Simulation summary

## potassium tetraborate (P-1)
DFT (r2SCAN) results
lattice parameter along the a axis: 6.500 angstrom
b-axis lattice constant: 9.599 angstrom
unit-cell parameter c: 10.398 angstrom
α: 89.38 deg
unit-cell angle β: 77.34 deg
angle between the a and b axes: 78.80 deg

## cubic calcium fluoride
revTPSS results
atomic volume: 13.6 A^3/atom
observed: volume = 13.50 Å³/atom (100 K, diffraction)

## zabuyelite (lithium carbonate)
DFT-PBE results
lattice parameter along the a axis: 8.363 angstrom
b-axis lattice constant: 5.011 angstrom
unit-cell parameter c: 6.348 angstrom
unit-cell angle β: 114.01 deg
observed: a = 8.345, b = 4.975, c = 6.16 Å (4 K, neutron powder diffraction, on the paper's own axes)

## filled skutterudite CaFe4Sb12
PBE+U results
lattice parameter along the a axis: 9.493 angstrom
observed: a = 9.171 Å (skutterudite)

## rock-salt KCl (Fm-3m)
rev-vdW-DF2 results
isotropic shear modulus: 10.5 GPa
polycrystalline elastic modulus E: 26.7 GPa
aggregate Poisson's ratio: 0.269
elastic stiffness c11: 47.8 GPa
elastic stiffness c12: 5.0 GPa
elastic stiffness c13: 5.0 GPa
observed: shear modulus = 9.9 GPa (single crystal, geometric mean [C44(C11-C12)/2]^1/2 from single-crystal stiffnesses), Young's modulus = 24 GPa (298 K, forged single crystal), Poisson's ratio = 0.29 (rocksalt), C11 = 39.8 GPa (rock-salt, single crystal, 293 K), C12 = 6.8 GPa (single crystal, 298 K)

## BaTm2ZnO5 (Pnma)
BLYP results
lattice parameter along the a axis: 12.413 angstrom
b-axis lattice constant: 5.751 angstrom
unit-cell parameter c: 7.152 angstrom
observed: a = 12.255, b = 5.678, c = 7.019 Å (diffraction, on the paper's own axes)

## chalcopyrite CdSiAs2 (I-42d)
hybrid DFT (HSE06) results
atomic volume: 24.0 A^3/atom

## schreibersite (triiron phosphide)
DFT (r2SCAN) results
atomic volume: 11.3 A^3/atom

## γ′-tetrairon nitride
revPBE+D3 results
E_f: -0.02 eV/atom
observed: formation enthalpy = -11.09 kJ/mol (298 K)

## claudetite (As2O3) (P21/c)
PBE0 results
E_f: -1.21 eV/atom
observed: formation enthalpy = -313 kcal/mol for As4O6, or -1.36 eV/atom (monoclinic, 298 K)

## pyrochlore KOs2O6
BEEF-vdW results
net magnetization: 0.00 μB per atom

## calcium oxide
vdW-DF-cx results
incompressibility: 114 GPa
observed: bulk modulus = 111 GPa (lime, 298 K, isothermal)

## herzenbergite (tin monosulfide)
r²SCANh results
remark: of the electrons alone, at long wavelengths
index of refraction: 3.21
optical anisotropy Δn: 0.215
observed: SnS (Pnma): refractive index = 3.6 (single crystal, doped, infrared reflectivity)

## RbAuI3 (C2/m)
revPBE results
remark: it relaxed far from the starting structure
lattice parameter along the a axis: 13.555 angstrom
b-axis lattice constant: 8.427 angstrom
unit-cell parameter c: 10.068 angstrom
unit-cell angle β: 108.62 deg
observed: a = 13.447, b = 7.873, c = 8.767 Å (single crystal, 200 K, single-crystal X-ray diffraction, on the paper's own axes)

## chalcostibite CuSbS2 (Pnma), on the r2SCAN+rVV10 structure
r²SCAN with spin-orbit coupling results
computed band gap Eg: 0.99 eV
observed: band gap = 1.4 eV (powder, diffuse reflectance)

## Na2In2GeSe6 (Cc)
LAK results
E_f: -0.86 eV/atom

## WOF4 (P-1)
rVV10 results
lattice parameter along the a axis: 5.007 angstrom
b-axis lattice constant: 8.613 angstrom
unit-cell parameter c: 8.639 angstrom
α: 112.69 deg
unit-cell angle β: 94.16 deg
angle between the a and b axes: 94.30 deg

## Nb4AlC3 (P6_3/mmc)
DFT (LDA) results
elastic stiffness c33: 372 GPa
elastic stiffness c44: 176 GPa
elastic stiffness c66: 163 GPa

## BiMg2VO6 (Pnma)
PBE+D3 results
computed Eg^dir: 3.30 eV

## rock-salt BaO (Fm-3m)
HSEsol results
νTO(Γ): 106 1/cm
observed: zone-centre TO phonon = 155 cm⁻¹ (rocksalt)

## iridium disulfide (Pnma), based on the r2SCAN crystal structure
r²SCANh results
computed band gap Eg: 1.11 eV
observed: optical gap = 0.9 eV (300 K, direct)

## TmPO4 (I41/amd)
PET-OMat, harmonic, on a structure that the potential relaxed and DFT didn't results
remark: without LO-TO splitting
top zone-centre optical mode: 1019 1/cm
observed: highest zone-centre phonon = 1061 cm⁻¹ (295 K, micro-Raman)

## rocksalt vanadium nitride
MS2 results
atomic volume: 8.9 A^3/atom
observed: volume = 8.79 Å³/atom (diffraction)

## AlCl3 (C2/m)
HSEsol results
atomic volume: 23.9 A^3/atom
observed: volume = 22.09 Å³/atom (diffraction)